## Nb4AsP3 (C2, no. 5), -1% axial strain in the [010] direction
GGA-PBE results
lattice parameter a: 4.789 Å
cell length b: 11.38 Å
lattice parameter c: 4.789 Å
mass per unit volume: 6.864 g/cm^3
mean nearest-neighbour (NN) spacing: 2.543 Å
d_min(Nb–first shell): 2.524 Å

## MoReSe4, ultrathin sheet
LDA results
lattice parameter a: 3.163 Å
cell length b: 5.616 Å
mean nearest-neighbour (NN) spacing: 2.484 Å
distance between the outermost atomic planes: 3.567 Å
d_min(Se–first shell): 2.465 Å
longest Se bond length in the first coordination shell: 2.556 Å

## InAlN2 (Cm, no. 8)
GGA-PBE results
directional harmonic mean hole mass ⟨1/m_h*⟩⁻¹: 0.501 m₀

## C40 CrSi2
GGA-PBE results
lattice parameter a: 4.406 Å
lattice parameter c: 6.361 Å
mass per unit volume: 5.040 g/cm^3
mean nearest-neighbour (NN) spacing: 2.472 Å
expt.: a = 4.428, c = 6.369 Å (hexagonal C40), density = 4910 kg/m³, or 4.91 g/cm³ (C40)

## InCuO (C2/m, no. 12)
GGA-PBE results
V/N: 18.2 A^3/atom

## Ti2GeO (Cmmm, no. 65)
GGA-PBEsol results
N(E) within ~0.2 eV of E_F: 0.360 states/eV per atom
mean Fermi speed: 3.452 10⁵ m/s

## PbAl2ZrO6 (I-42m, no. 121), 15 GPa
revTPSS results
calculated band gap: 1.56 eV

## WSiGe (P3212)
r²SCAN+D3(BJ)-ATM results
remark: doubtful: the gap is so narrow that the bands may be crossed or inverted
calculated E_g (direct): 0.608 eV

## BiNbO4 (Cmmm, no. 65)
mBJ results
directional harmonic mean hole mass ⟨1/m_h*⟩⁻¹: 0.411 m₀

## Pd5InAs (P4/mmm, no. 123), +1.5% (001) biaxial strain
GGA-PBEsol results
lattice parameter a: 4.050 Å
lattice parameter c: 6.863 Å
mass per unit volume: 10.65 g/cm^3
mean nearest-neighbour (NN) spacing: 2.591 Å
d_min(Pd–first shell): 2.499 Å
longest Pd bond length in the first coordination shell: 2.864 Å
expt.: unstrained Pd5InAs (tetragonal, P4/mmm): a = 3.966, c = 6.931 Å

## Hf3N2O3 (Cmcm), at 2 GPa
GGA-PBE results
calculated E_g (direct): 3.451 eV

## antiperovskite Fe3GaN (Pm-3m, no. 221), AFM stacking of FM (111) layers
revPBE results
remark: doubtful: it includes the strain energy of another functional's geometry
E − E_FM (reference started ferromagnetic): 52.81 meV per Fe atom

## YCl3, sheet
PBE0@PBE results
IP: 9.76 eV

## CrTiCN (Cm), at 4.5 GPa
r²SCAN results
magnetization M: 0.00 μB per atom

## BiSb3S6, ultrathin sheet, +1.6% in-plane biaxial strain
HSE results
calculated band gap: 1.11 eV

## TiHfC2 (P3m1, no. 156)
GGA-PBEsol results
V/N: 13.3 A^3/atom

## WMoS3Te (P3m1, no. 156), -0.8% (0001) biaxial strain
PBE+D3(BJ) results
relative change in the (0001) interplanar spacing: 0.291 %

## stishovite (SiO2), -3% axial strain in the [100] direction
non-SCC DFTB (tight binding) results
V/N: 7.4 A^3/atom
expt.: unstrained SiO2 (P42/mnm): volume = 7.76 Å³/atom (diffraction)

## PbF2 (Fm-3m, no. 225)
LDA results
V/N: 16.4 A^3/atom
expt.: volume = 18.02 Å³/atom (diffraction)

## orthorhombic Ta3N5, -3.6% biaxial (001) strain at constant perpendicular cell length
GGA-PBE results
mean nearest-neighbour (NN) spacing: 1.954 Å
d_min(N–first shell): 1.916 Å
longest N bond length in the first coordination shell: 2.210 Å

## InGa3P3Sb (Pmm2, no. 25), -1.2% axial strain in the [100] direction
GGA-PBE results
longest P bond length in the first coordination shell: 2.582 Å
mean lateral strain ε_lat: 0.264 %

## InTaC2 (P63mc, no. 186), in the InVC2 lattice
GW (G0W0@PBE) results
calculated E_g (direct): 1.464 eV

## CrTaTe4 (P2/m), spins ferromagnetic
r²SCAN+rVV10 results
magnetization M: 0.46 μB per atom

## MnZn (Pm-3m, no. 221)
optB86b-vdW results
V/N: 13.0 A^3/atom
expt.: volume = 14.47 Å³/atom (diffraction)

## Tl2CdSe2O6 (R-3m, no. 166)
GGA-PBE results
directional harmonic mean hole mass ⟨1/m_h*⟩⁻¹: 1.594 m₀

## cubic perovskite YAlO3 (Pm-3m, no. 221)
GGA-PBEsol results
V/N: 9.9 A^3/atom
expt.: YAlO3 (P63/mmc): volume = 12.34 Å³/atom (diffraction)

## ZrHfO4 (P4/mmm, no. 123), 10 GPa
GGA-PBE results
V/N: 10.5 A^3/atom

## MnPtCoPd (P4mm)
WC results
remark: not the ground state
magnetization M: 1.61 μB per atom

## PdCrO2 (C2/m, no. 12), -3% axial strain in the [010] direction
LDA results
lattice parameter a: 4.775 Å
cell length b: 2.802 Å
lattice parameter c: 6.275 Å
mass per unit volume: 7.764 g/cm^3
mean nearest-neighbour (NN) spacing: 1.935 Å
d_min(Cr–first shell): 1.919 Å

## SnHfSe4 (Cmmm, no. 65)
r²SCAN results
N(E) within ~0.2 eV of E_F: 0.123 states/eV per atom

## Ge3Si3N8 (Pm, no. 6)
GGA-PBE results
enthalpy of formation: -0.55 eV/atom

## Cd2Hg3Se2Te3 (Imm2, no. 44)
Stillinger-Weber (force field) results
V/N: 31.4 A^3/atom